| Formula | Symmetry | Case | Functional | Remark | Result | experimental value |
|---|---|---|---|---|---|---|
| Bi2Te | P-3m1 | - | PBE+D3(BJ) | doubtful | average DOS within approximately ±0.4 eV of the Fermi level 0.496 states/eV per atom | - |
| ordered HgS₀.₅Se₀.₅ | R3m | at the lattice parameters of Cd₂SSe | DFT-PBEsol | - | average nearest-neighbor distance 2.553 Å; average distance from the Hg site to its 4 nearest neighbors 2.584 Å | - |
| thiogallate-type Al₂CdS₄ | - | 2 GPa | MACE-MPA-0 (machine-learned potential) | - | mean atomic volume 22 Å3/atom | Al2CdS4 (I-4) at ambient pressure: volume 22.82 Å³/atom (diffraction) |
| ZrAlCN | P4/mmm | - | DFT-PBEsol | without LO-TO splitting | highest optical phonon frequency at Γ 610 cm^-1 | - |